{"compound": "orthorhombic V₂O₅", "space_group": "Pmmn", "observed": "highest zone-centre phonon 992 cm⁻¹ (Raman spectroscopy)", "method": "PBEsol", "remark": "without LO-TO splitting", "top optical phonon [cm-1]": 1032}
{"compound": "MnP-type NiGe", "system": "+3% uniaxial strain parallel to [010]", "method": "rev-vdW-DF2", "density of states within about 0.2 eV of the Fermi level [states/eV per atom]": 0.325, "uniaxial stress, positive in tension [GPa]": 2.457}
{"compound": "trigonal Al₃P₂As", "space_group": "P3m1", "method": "rMGGAC", "mean electron mass [m_e]": 0.33}
{"compound": "triclinic CuInSiTe₃Se", "space_group": "P1", "method": "r²SCAN", "remark": "without LO-TO splitting", "top optical phonon [cm-1]": 366}
{"compound": "triclinic Ba₂SrGa₃", "space_group": "P-1", "method": "SOGGA11", "computed band gap [eV]": 0.0}
{"compound": "orthorhombic RbAu₂PS₄", "space_group": "I222", "method": "HSE06", "volume [Å³/atom]": 28}
{"compound": "hexagonal close-packed Ti", "system": "-2% uniaxial strain parallel to [0001]", "observed": "unstrained Ti (P63/mmc): volume 17.66 Å³/atom (diffraction)", "method": "HSE06", "volume [Å³/atom]": 17}
{"compound": "trigonal In₃NAs₂", "space_group": "P3m1", "method": "r²SCAN", "lattice constant a [Å]": 4.052, "lattice constant c [Å]": 10.07, "density [g/cm³]": 5.894, "mean distance to the nearest neighbour [Å]": 2.405, "shortest distance from In to its first shell of neighbours [Å]": 2.163, "longest distance from In to its first shell of neighbours [Å]": 2.641}
{"compound": "rhombohedral PbSi₆C₂Ge₅", "space_group": "R3m", "method": "LDA", "density of states within about 0.4 eV of the Fermi level [states/eV per atom]": 0.080}
{"compound": "rhombohedral SnGe₃S₂Se₂", "space_group": "R3m", "system": "pressurized to 3 GPa", "method": "PBEsol", "lattice constant a [Å]": 3.856, "lattice constant c [Å]": 38.33, "density [g/cm³]": 5.638, "mean distance to the nearest neighbour [Å]": 2.668, "shortest distance from Sn to its first shell of neighbours [Å]": 2.735, "longest distance from Sn to its first shell of neighbours [Å]": 2.735}
{"compound": "tetragonal LiBSe₂", "space_group": "I-42d", "method": "r²SCAN", "lattice constant a [Å]": 5.682, "lattice constant c [Å]": 8.809, "density [g/cm³]": 4.103, "mean distance to the nearest neighbour [Å]": 2.194, "shortest distance from Li to its first shell of neighbours [Å]": 2.543, "longest distance from Li to its first shell of neighbours [Å]": 2.543}
{"compound": "CaAl2Te4", "space_group": "I422", "method": "B1WC", "computed smallest direct gap [eV]": 2.295}
{"compound": "monoclinic Na₂Ga₂Se₃Te", "space_group": "C2", "method": "PET-OMat-S (machine-learned potential)", "remark": "without LO-TO splitting", "top optical phonon [cm-1]": 235}
{"compound": "θ-Al₂O₃", "observed": "Al2O3 (phase not stated): electronic permittivity 3.1 (from n squared); Al2O3 (α (corundum), R-3c): refractive index 1.765 (at 589 nm, single value)", "method": "PBEsol", "lowest optical phonon at the zone centre (negative if imaginary) [cm⁻¹]": 186.1, "mean electronic relative permittivity": 3.204, "long-wavelength refractive index (mean over directions)": 1.790}
{"compound": "monoclinic NaScAs₂O₇", "space_group": "C2", "method": "r²SCAN", "volume [Å³/atom]": 13}
{"compound": "tetragonal CaIr₂SiSn", "space_group": "I4mm", "method": "HSE06", "volume [Å³/atom]": 19}